Computed values

| formula | symmetry | case | theory | remark | calculated energy gap [eV] | experimental value |
|---|---|---|---|---|---|---|
| K₂PdTe₂ | Immm | (100) slab, 12.0 Å thick layer | TASK | - | 0.00 | - |
| MnCoGa | I4mm | (100) slab, 4.4 Å thick layer | PBEsol+DMFT | - | 0.00 | - |
| trirutile-type lithium hexafluorogermanate | - | (100) slab, 9.2 Å thick layer | HSE06 | - | 5.68 | - |
| ordered Ta₀.₅Nb₁.₅Ru | Amm2 | - | HSE06 | - | 0.00 | - |
| neptunium(III) bromide | P6₃/m | (0001) slab, 6.5 Å thick layer | HSE06 | - | 3.02 | - |
| MgScIr2Ga2 | - | (11-20) film, about 9 Å thick, with Ge for the outermost Ga | HISS | - | 0.00 | - |
| BaFe2Si2 | I4/mmm | (100) surface, 8.1 Å film | PBEsol | - | 0.00 | - |
| Zr3Ni | Cmcm | (110) surface, 12.3 Å film | r2SCAN | - | 0.00 | - |
| TiCu3Al2 | P63/mmc | - | r2SCAN+rVV10 | - | 0.00 | - |
| Mg4Ga2N | I41/amd | (110) surface, 6.0 Å film | HSE12 | - | 0.00 | - |
| SnSSe | Pmc2₁ | - | rev-vdW-DF2 | doubtful: two programs disagree under rev-vdW-DF2 | 0.42 | SnSSe (alloy, P-3m1): band gap 1.59 eV (nanostructure, diffuse reflectance) |
| rhodium sesquioxide(II) | - | (010) slab, 7.7 Å thick layer | HSE06 | - | 0.62 | bulk Rh2O3 (corundum, R-3c): optical gap 1.22 eV (298 K, indirect, reflectance) |
| Ag7Cu | P4/mmm | (110) surface, 6.1 Å film | PBEsol | - | 0.00 | - |
| ordered Ba₀.₅Sr₀.₅ | Fd-3m | (311) slab, 11.5 Å thick layer | HSE06 | - | 0.00 | - |
| Ti₆Ru₅Ir | Immm | (001) slab, 19.4 Å thick layer | PBEsol | - | 0.00 | - |
| KRhSe₂ | R3m | (11-20) slab, 3.8 Å thick layer | HSE06 | - | 0.00 | - |
| Ga₃PAs₂ | C2 | (100) slab, 17.8 Å thick layer | LDA | - | 0.84 | - |
| CsHO | Pnma | (100) slab, 6.6 Å thick layer | HSE06 | - | 3.78 | - |
| HfIr₂Zn | Fm-3m | (110) slab, 6.6 Å thick layer | r2SCAN | - | 0.00 | - |
| CoAgAl | I4mm | - | HSE03 | - | 0.00 | - |
| Mg3RhPt2 | P-3m1 | (10-10) surface, 7.6 Å film | HSE06 | - | 0.00 | - |
| CoCuAl2 | Fm-3m | (110) surface, 6.1 Å film | r2SCAN | - | 0.00 | - |
| Cs₂PdAuO₄ | Amm2 | (010) slab, 5.2 Å thick layer | r2SCAN+D3(BJ) | - | 0.00 | - |
| LiScPdGe | F-43m | (110) slab, 4.4 Å thick layer | HSE06 | - | 0.00 | - |